DFT results

Compound  Space group  System  Functional  Remark  Result  measured
OSn  -  2D form, at the lattice parameters of CdO  hybrid DFT (HSE06)  -  ionization potential (IP) 5.8 eV  -
YInAlN3  P4mm  -  DFT-PBEsol  -  crystallographic density D_x 6.253 g/cm³; average distance from each atom to its closest neighbor 2.139 Å; cell parameter a 3.296 Å; unit-cell edge length c 13.34 Å; mean distance between the yttrium site and the 6 closest atoms 2.357 Å  -
MgZn3S2Te2  P3m1  -  PBE+D3(BJ)  -  elastic-constant Debye temperature T_D 238.6 K  -
Hf2YZr  Pmm2, orthorhombic  +3.6% axial strain along [001] at fixed cross-section  DFT (r2SCAN)  -  lowest Γ-point phonon frequency excluding acoustic modes (imaginary reported as negative) 70.70 cm^-1  -
Ge4PbSi4Sn3  Cm, monoclinic  -1% uniaxial strain parallel to [010]  DFT-PBEsol  -  cell volume per atom 26 Å³/atom  -
ordered Sn0.25Ge0.75  P-4m2, tetragonal  -  DFT (LDA)  without LO-TO splitting  maximum zone-center phonon frequency (no LO-TO splitting) 263 cm^-1  -
ordered Zr0.25Ti0.75N  R-3m, rhombohedral  +1.6% biaxial strain parallel to (0001), zero out-of-plane strain  DFT-PBE  -  density of states within about 0.2 eV of the Fermi energy 0.411 states/eV per atom  -
Cu2TaNbO6  R-3  -  MACE-MPA-0 (machine-learned potential)  -  enthalpy of formation -2.0 eV/atom  -
OZn  -  -  PBE+D3(BJ)  -  cell volume per atom 12 Å³/atom  volume = 11.90 Å³/atom (293 K, diffraction)
BaHfO6PbZr  P4mm, tetragonal  -  DFT-PBE  -  enthalpy of formation -2.9 eV/atom  -
w-BN  P63mc  +3% uniaxial strain along [0001]  DFT (LDA)  -  effective mass of electrons 0.42 mₑ  -
InAl2PAs2  I-4m2  at 1 GPa  DFT-PBEsol  doubtful  effective mass of electrons 0.12 mₑ  -